Pb₂STe (space group C2/m, no. 12) / DFT-PBE / volume per atom 37.6 Å³/atom
cubic hafnium oxide (space group Fm-3m, no. 225) / DFT (LDA) / volume per atom 10.4 Å³/atom [measured: volume 11.15 Å³/atom (diffraction)]
Ga4TeSe2S (space group Cm), +2.4% biaxial strain in the (001) plane / DFT (LDA) / volume per atom 22.7 Å³/atom
rock-salt lead telluride, ε_[001] = +2.4%, uniaxial / MACE-MPA-0 (machine-learned potential) / volume per atom 36.0 Å³/atom [measured: unstrained PbTe (Fm-3m): volume 33.36 Å³/atom (120 K, diffraction)]
Cs2KSbI6 (space group Fm-3m) / DFT-r2SCAN / volume per atom 50.9 Å³/atom
GaAl₂B₂N₅ (space group R3m, no. 160), 12% unlike-species pairs, R3m ordering / SevenNet-l3i5 (machine-learned potential) / volume per atom 9.0 Å³/atom
Nb₂Mo₂Se₇Te (space group P3m1, no. 156) / PBE+D3(BJ) / volume per atom 21.0 Å³/atom
ilmenite magnesium titanate / MACE-MPA-0 (machine-learned potential) / volume per atom 10.6 Å³/atom [measured: volume 10.25 Å³/atom (diffraction)]
B2 lithium auride / DFT-PBE / volume per atom 15.3 Å³/atom
Al₂PAs (space group R3m, no. 160) / revTPSS / volume per atom 21.7 Å³/atom
PbSrSn2O6 (space group Pmm2) / DFT-PBE / volume per atom 14.1 Å³/atom
Sn5ZnO6 (space group Pmm2), +1% uniaxial strain along [010] / PBE+D3(BJ) / volume per atom 17.3 Å³/atom
CdZnTe₂ (space group R3m, no. 160), -3.6% equibiaxial strain in (0001) / DFT-PBE / volume per atom 31.3 Å³/atom
MnFe₄Pd₂Ni₃ (space group P4mm, no. 99), ε_[100] = +1.5%, uniaxial / DFT-PBE / volume per atom 12.6 Å³/atom
Co₃Mn₂S₂ (space group R-3m, no. 166), -4.5% equibiaxial strain in (0001) / PET-OMat-S (machine-learned potential) / volume per atom 13.1 Å³/atom
CuAl2-type chromium diantimonide, moments aligned ferromagnetically / DFT-PBE / volume per atom 20.5 Å³/atom [measured: CrSb2 (Pnnm): volume 22.59 Å³/atom (diffraction)]
RbGeBr2I (space group P4/mmm) / DFT-PBE / volume per atom 37.1 Å³/atom
WGePbO₆ (space group P2, no. 3), at 1 GPa / PET-OMAD-S (machine-learned potential) / volume per atom 18.5 Å³/atom
SrAl2Si2 (space group P-3m1) / PW91 / volume per atom 22.9 Å³/atom
rhombohedral double perovskite Ba₂BiTaO₆, -2% equibiaxial strain in (0001) / PET-MAD-S 1.6 (machine-learned potential) / volume per atom 15.5 Å³/atom
Ba₂FeSnO₆ (space group Fm-3m, no. 225) / PET-OMat-S (machine-learned potential) / volume per atom 14.1 Å³/atom
NbTi₃O₈ (space group C222, no. 21) / DFT-PBE / volume per atom 12.1 Å³/atom
BaSe₂ (barium diselenide) (space group I4/mmm, no. 139) / MACE-MPA-0+D3(BJ) (machine-learned potential) / volume per atom 33.9 Å³/atom [measured: BaSe2 (C2/c): volume 33.10 Å³/atom (diffraction)]
TaMoC2 (space group P4/mmm), +1% uniaxial strain along [110] / AM05 / volume per atom 10.6 Å³/atom
In₂Ga₂AlP₅ (space group R3m, no. 160) / DFT-PBE / volume per atom 23.1 Å³/atom
Cd₄S₃Se (space group P3m1, no. 156) / PET-OMAD-S (machine-learned potential) / volume per atom 25.6 Å³/atom
TaVO₅ (space group Pm, no. 6), at 4.5 GPa / MACE-MPA-0 (machine-learned potential) / volume per atom 12.6 Å³/atom [measured: TaVO5 (Pnma) at ambient pressure: volume 16.19 Å³/atom (diffraction)]
GeSnO2 (space group P4mm) / DFT (LDA) / volume per atom 15.1 Å³/atom
AlBNP (space group P-6m2, no. 187) / PBE+D3(BJ) / volume per atom 14.0 Å³/atom
SnGe₇SSe₇ (space group Pm, no. 6), ε_[001] = +0.75%, uniaxial / rVV10 / volume per atom 25.3 Å³/atom
tetragonal zirconia, at 6 GPa / PET-OMAD-S (machine-learned potential) / volume per atom 10.7 Å³/atom [measured: ZrO2 (P42/nmc) at ambient pressure: volume 11.13 Å³/atom (diffraction)]
InGa₂Al₃N₆ (space group Cm, no. 8) / MACE-MPA-0 (machine-learned potential) / volume per atom 11.7 Å³/atom